Calculated properties

| formula | space group | system | functional | remark | result | expt. |
|---|---|---|---|---|---|---|
| fcc Co | - | - | DFT-r2SCAN | - | DOS(EF) 0.633 states/eV per atom; average vF 5.554 10⁵ m/s; spin polarisation in the vicinity of the Fermi level -59.62 %; largest local spin magnetic moment μ_spin 1.946 μ_B | Co (cubic close-packed (fcc), nanocrystalline, Fm-3m): ordered moment = 1.8 μB (film, 21.6 nm, for Co, 300 K, SQUID magnetometry) |
| CoSi2 | I4/mmm | - | DFT (LDA) | - | DOS(EF) 0.286 states/eV per atom; average vF 6.872 10⁵ m/s; shear modulus (VRH average) 84.90 GPa; aggregate Young's modulus Y (VRH) 223.0 GPa; E − E_fluorite 366.6 meV atom⁻¹; Poisson's ratio from the Hill-averaged bulk and shear moduli 0.313 | CoSi2 (Fm-3m): Young's modulus = 160 GPa |
| hexagonal WReS2Se2 | P-6m2, #187 | at a pressure of 4 GPa | SCAN | doubtful | DOS(EF) 0.325 states/eV per atom | - |
| cubic NaAu2 | Fd-3m, #227 | - | DFT-PBE | - | DOS(EF) 0.237 states/eV per atom | - |